Simulation summary

Calculations on Ga₅AlN₆(101̄0) (P31m, trigonal) (4.8 Å thin film) with PET-OMat-S (machine-learned potential) yield an E_surf of 1.8 J/m2.
Calculations on the point defect Nb_W (next to 3 S and 3 Se) in ordered WS₁.₅Se₀.₅ (P3̄m1, trigonal) (8.33% Nb doping) with DFT-HSE06 yield a calculated largest gap near EF of 0.965 eV and a calculated electronic gap between occupied and empty levels of 0.000 eV.
With DFT-PBE, we obtain for the point defect Pt_Cu in C15 MgCu₂ (on 1 of 16 sublattice sites) an electronic DOS in a window of about ±0.4 eV centered on the Fermi energy of 0.371 states/eV per atom.
Calculations on a sheet of In3GaSe4 (Pm) (1 layer) with optB88-vdW yield an average electron effective mass of 0.18 m₀.
Calculations on the point defect V_Ru⁰ in B20 RuSi (32 atoms per supercell) with HSE03 yield a calculated largest gap near EF of 0.567 eV and a calculated electronic gap between occupied and empty levels of 0.000 eV. In experiments on undoped RuSi (P213), the band gap is 0.31 eV (activated resistivity).
Calculations on rock-salt SnAs (Fm-3m) with DFT-PBEsol yield a volume per atom of 23 Å³ per atom.
With DFT-r2SCAN, we obtain for a neutral N interstitial in Cu2Sb (P4/nmm) (24-atom cell, Sb-rich) (remark: doubtful: it includes the strain energy of another functional's geometry) a formation enthalpy of 2.5 eV.
Calculations on vacancy-ordered double perovskite Cs₂WCl₆(111) (6.1 Å thin film) with DFT-PBEsol yield a workfunction of 3.9 eV.